DFT results

With rVV10, we obtain for Co$_{2}$Cu$_{3}$ [R-3m] a calculated band gap of 0.00 eV.
Calculations on AgPS [Pnma] (at 2 GPa) with HSE06 hybrid DFT yield a d$_{max}$ from P to its first coordination shell of 2.415 Å and a volumetric strain of -3.222 %.
With DFT (PBEsol), we obtain for Hg4ZnSeTe4 [Cm] an average Hg-site bond length (4 nearest neighbors) of 2.784 Å.
Calculations on BaRb$_{2}$S$_{4}$Zn$_{2}$ [C2/m] with revM11 yield a calculated smallest direct gap of 7.504 eV.
Calculations on BiF$_{6}$V [R-3] with LAK (remark: doubtful: the run may have ended in a false, metastable or unconverged electronic or spin state) yield a near-Fermi-level density of states (DOS, window half-width ≈ 0.2 eV) of 0.970 states/eV per atom and a spin polarization near E$_{F}$ of 100 %.
Calculations on a nanosheet of Se$_{6}$Sn$_{2}$Ti (+4% biaxial strain in its plane) with DFT-LDA (remark: doubtful: the gap is so narrow that the bands may be crossed or inverted) yield a calculated band gap of 0.11 eV.
With r2SCAN meta-GGA, we obtain for Br$_{6}$K$_{2}$LiSc [P4/mcc] a crystallographic density D$_{x}$ of 3.389 g/cc, a mean nearest-neighbour distance of 2.796 Å, a lattice parameter a of 7.408 Å and a c lattice constant of 10.88 Å.
Calculations on Au$_{9}$Cu$_{2}$Mn [P4/mmm] with PET-OMat-S (machine-learned potential) yield a Hill-averaged shear modulus G$_{H}$ of 21.69 GPa, an E$_{VRH}$ of 61.69 GPa, a single-crystal elastic constant C11 of 150.0 GPa, a single-crystal elastic constant C12 of 121.2 GPa, a single-crystal elastic constant C13 of 124.8 GPa and a single-crystal elastic constant C33 of 151.6 GPa.
Calculations on a sheet of ScTeCl with DFT-LDA yield an average in-plane Young's modulus of the sheet of 43.87 N/m.
With r2SCAN meta-GGA, we obtain for Ag$_{6}$BiNi$_{3}$Sn$_{2}$ [P3m1] a lattice parameter a of 4.470 Å, a c lattice constant of 12.19 Å, a crystallographic density D$_{x}$ of 9.993 g/cc and a mean nearest-neighbour distance of 2.669 Å.
Measurements on AuNa3S2 (R-3c) find a volume of 23.31 Å³/atom (diffraction). With DFT (PBEsol), we obtain for AuNa$_{3}$S$_{2}$ [R32] an average volume per atom of 29.4 Å3/atom.
With MACE-MPA-0 (machine-learned potential), we obtain for Al$_{2}$FeSc$_{6}$ [P-62m] a Hill-averaged shear modulus G$_{H}$ of 30.80 GPa, an E$_{VRH}$ of 79.41 GPa, a single-crystal elastic constant C11 of 102.0 GPa, a single-crystal elastic constant C12 of 43.06 GPa, a single-crystal elastic constant C13 of 47.38 GPa and a single-crystal elastic constant C33 of 85.59 GPa.